Calculated properties

With PET-OMat-S (machine-learned potential), we obtain for the neutral In vacancy (VIn) (site 2 of 2) in In2GaAs3 (P3m1, No. 156) (24-atom host supercell, chemical potentials taken from the elemental phases) an E_f of 2.91 eV.

Calculations on the (11-20) CdSnSbBi surface (R3m, No. 160) (thickness t = 4.7 Å) with PBEsol yield an electron affinity χ of 4.17 eV.

Calculations on a neutral Ga-on-Sb antisite in CuAu-ordered Ga2AsSb (P-4m2) (under +2.4% of biaxial strain in the (001) plane, 32-atom cell, from the pure elements) with PBEsol yield an E_f of 1.39 eV.

Calculations on the (100) Cu2Sb-type manganese aluminum germanide surface (P4/nmm, No. 129) (thickness t = 7.7 Å) with PBEsol yield a surface formation energy of 1.68 J/m^2.

Calculations on BiTiO3 (R-3c, No. 167) with PBEsol yield a heat of formation of -2.10 eV/atom.

Calculations on the (010) ordered Mg0.25Cd0.5Hg0.25Se surface (Cm, No. 8) (thickness t = 4.3 Å) with AM05 yield a surface formation energy of 0.26 J/m^2.

With PBEsol, we obtain for ordered Rb0.5K0.5GaH4 (Cmmm, No. 65) a volume per atom of 12.1 Å³ per atom.

With PBE+D3(BJ), we obtain for TiSSe (R3m, No. 160) an average Fermi velocity of 1.917 10⁵ m/s.

With PBE, we obtain for GeScSbSe2Te2 (F222, No. 22) an average distance d_avg from Sb to the 6 nearest atoms of 2.944 Å.

Calculations on the (100) surface of Ba4Sr (I4/m) (5.4 Å film) with r2SCAN (remark: doubtful: it includes the strain energy of another functional's geometry) yield a surface formation energy of 0.35 J/m^2.

With PBE, we obtain for the (100) surface of ZrO2 (P42/nmc) (14.3 Å film) a valence band maximum below the vacuum level of 5.70 eV.

Calculations on RbKSn2O3 (R-3m, No. 166) with PBEsol (remark: doubtful) yield a mean electronic dielectric constant ε_∞ of 5.422 and a static refractive index n(0) averaged over directions of 2.329.

As measured, bulk W (Im-3m) has a band gap of 0 eV (a metal, no gap). Calculations on the (110) bcc tungsten surface (thickness t = 6.7 Å) with PBEsol yield a computed band gap of 0.00 eV.

Calculations on the (110) surface of double perovskite Cs2AgInF6 (Fm-3m) (12.7 Å film) with LDA (remark: doubtful: it includes the strain energy of another functional's geometry) yield a surface formation energy of 0.44 J/m^2.

Calculations on ordered MoS0.25Se1.75 (Cm, No. 8) with r²SCAN+D3(BJ) yield a volume per atom of 20.1 Å³ per atom.

With LDA, we obtain for MoVS2Se2 (P3m1, No. 156) an electronic DOS in a window of about ±0.4 eV centered on the Fermi energy of 0.418 states/eV per atom and a largest on-site spin moment of 0.017 μB.

Calculations on Bi replacing Zr (BiZr) in ordered Hf0.5Zr0.5O2 (Pban, No. 50) (1-in-4 replacement) with PBEsol (remark: doubtful: it includes the strain energy of another functional's geometry) yield an energy of substitution of 8.25 eV.

With PW91, we obtain for Ge replacing Sb (GeSb) (6-fold site) in a sheet of antimony selenide (12.5% Ge-doped) an E_vac − E_F of 5.05 eV.

Calculations on Zn replacing Tl (ZnTl) (site 5 of 5) in Li6CdTl5 (P3m1, No. 156) (1-in-15 replacement) with PET-OMAD-S (machine-learned potential) yield an energy of substitution of 0.30 eV.

With PBE, we obtain for Mg replacing In (MgIn) in Ag6InSn (Pmm2, No. 25) (1-in-4 replacement) a lattice parameter a of 3.053 Å, a b lattice parameter of 9.563 Å, a lattice parameter c of 5.365 Å, a mean dopant–neighbour distance over the 12 closest atoms of 3.027 Å and an atomic volume change ΔΩ/Ω_0 of -1.228 %.

With PBEsol, we obtain for CdMnTe2 (P-3m1) (remark: without LO-TO splitting) a highest optical phonon frequency at Γ of 152 cm-1.

Measurements on bulk TiO2 (rutile, P42/mnm) find a smallest direct gap of 3.2 eV. With PBE, we obtain for the (110) surface of rutile TiO2 (P42/mnm) (9.7 Å film) a computed smallest direct gap of 1.506 eV.

Calculations on Co substituting for Fe (6-fold site) in TiBiFe2O6 (R3) (1 in 8) with PBEsol (remark: not the ground state) yield an energy of substitution of 0.56 eV.

Calculations on the (001) Mn2Fe3 surface (Immm, No. 71) (thickness t = 6.3 Å) with MEAM (force field) yield a surface formation energy of 2.12 J/m^2.

Calculations on the (11-20) ordered Ga0.8Al0.2Sb surface (R3m, No. 160) (thickness t = 8.7 Å) with PBE (remark: doubtful: it includes the strain energy of another functional's geometry) yield a surface formation energy of 0.44 J/m^2.

Measurements on RbCl (Fm-3m) find an electron affinity of 0.5 eV (film, photoelectric yield with synchrotron radiation). With PBE+D3(BJ), we obtain for the (001) rock-salt rubidium chloride surface (Fm-3m, No. 225) (thickness t = 13.1 Å) an electron affinity χ of 1.19 eV.

With PBEsol, we obtain for vanadium replacing Ti in rhombohedral barium titanate (R3m, No. 160) (1-in-7 replacement) a lattice parameter a of 5.626 Å, a lattice parameter c of 6.904 Å, a mean dopant–neighbour distance over the 3 closest atoms of 1.858 Å and an atomic volume change ΔΩ/Ω_0 of -1.385 %.

Calculations on an atomically thin sheet of ordered W0.5Mo0.5S0.5Te1.5 (Cm, No. 8) (1L nanosheet) with vdW-DF-cx yield a computed smallest direct gap of 1.184 eV.

Calculations on a neutral Al-on-Ru antisite in RuAl2 (I4/mmm) (27-atom cell) with r2SCAN yield a mean radial shift ⟨Δr⟩ of the defect's first neighbours (negative if inward) of 0.022 Å and a maximum host-atom displacement of 0.049 Å.

Calculations on a neutral Hf-on-Zr antisite (site 1 of 2) in HfZr3O8 (P-4m2) (48-atom cell) with PBEsol yield a mean radial shift ⟨Δr⟩ of the defect's first neighbours (negative if inward) of -0.018 Å and a maximum host-atom displacement of 0.018 Å.

With revPBE+D3(BJ), we obtain for the (10-10) surface of Cu2InGaO4 (P-3m1) (5.4 Å film) an electron affinity χ of 4.36 eV.

Calculations on the (111) L12 Fe3Ga surface (Pm-3m, No. 221) (thickness t = 4.2 Å) with PBEsol yield a mean nearest-neighbour distance of 2.430 Å, a vertical distance between the film's topmost and bottommost nuclei of 2.674 Å and a minimum nearest-neighbour distance of 2.376 Å.